First-principles data

Formula	Symmetry	System	Functional	Remark	Result	experiment
Al₈P₅As₃	Cm, No. 8	silicon dopant on a phosphorus site (site 3 of 4), sublattice concentration 1/10	GGA-PBEsol	-	calculated widest DOS gap near the Fermi level EF 1.389 eV; calculated electronic gap between occupied and empty levels 0.000 eV	-
Cd₃Hg₃S₅Te	P3m1, No. 156	neutral cadmium vacancy (site 2 of 3), 36-atom supercell	HSE	doubtful: a missing or small moment may come from starting with too little spin, or none	calculated electronic gap between occupied and empty levels 0.000 eV	-
WZ InP	-	nickel dopant on an indium site, sublattice concentration 1/18	vdW-DF2	doubtful: the moment doesn't fit the electron count, so bands are partly filled on this k-mesh	net spin magnetization integrated over the cell 1.5 μ_B; largest local spin magnetic moment μ_spin 0.703 μ_B	-
La₂Ni₂GeAs	P-6m2, No. 187	neutral germanium-on-arsenic antisite, 24-atom supercell	HSE	-	density of states within about 0.4 eV of the Fermi energy 0.481 states/eV per atom	-
SnSiGe₂C	Cm, No. 8	-	r²SCAN	-	mean atomic volume 19.3 Å3/atom	-
ScMnS2	P4/mmm	-	GGA-PBEsol	-	density of states within about 0.4 eV of the Fermi energy 0.491 states/eV per atom; DOS spin polarization near EF -38.51 %; G_VRH 45.76 GPa; polycrystalline Young's modulus (Hill) 115.9 GPa; largest local spin magnetic moment μ_spin 3.954 μ_B; ΔE_mix vs. Fm-3m ScS and Fm-3m MnS -13.48 meV/atom	-
K₂HgGeSe₄	I-42m, No. 121	-	HSE	-	electron effective mass 0.44 m_0	-
hexagonal GaTe	P63/mmc	S substituting for Te, 1 in 16	rVV10	-	density of states within about 0.4 eV of the Fermi energy 0.041 states/eV per atom	-
Cs₂K₂Mg₄SbAs₃	I4mm, No. 107	-	r²SCAN	-	bulk modulus 21 GPa	-
TiRhCoSn	F-43m, No. 216	gallium dopant on a tin site, sublattice concentration 1/8	r2SCAN+rVV10	not the ground state	substitution energy -0.38 eV	-
Sc₃HfPd₄(11-20) surface	R-3m, No. 166	thickness t = 6.9 Å	HSE	-	work function 3.61 eV	-
Ta₈Sn(100) surface	I4/mmm, No. 139	thickness t = 19.6 Å	BEEF-vdW	-	work function 4.28 eV	-
LiMgPdSn-type MnFeCoSi	-	-	GGA-PBEsol	-	a-axis length 5.535 Å; mass per unit volume 7.749 g cm⁻³; average distance from each atom to its closest neighbor 2.397 Å; mean interatomic distance between manganese and its 8 nearest neighbouring atoms 2.397 Å; mean interatomic distance between iron and its 8 nearest neighbouring atoms 2.397 Å	a = 5.658 Å (polycrystal, 295 K, X-ray diffraction)
Sn2GeSiO8	P2/m	-	GGA-PBEsol	-	static εr 14.0	-
V₅Au(100) surface	Cmmm, No. 65	thickness t = 6.5 Å	HISS	-	calculated electronic band gap 0.00 eV	-
Si₃CGe₂	C222₁, No. 20	tin dopant on a carbon site, sublattice concentration 1/4	optB86b-vdW	-	calculated electronic gap between occupied and empty levels 0.000 eV	-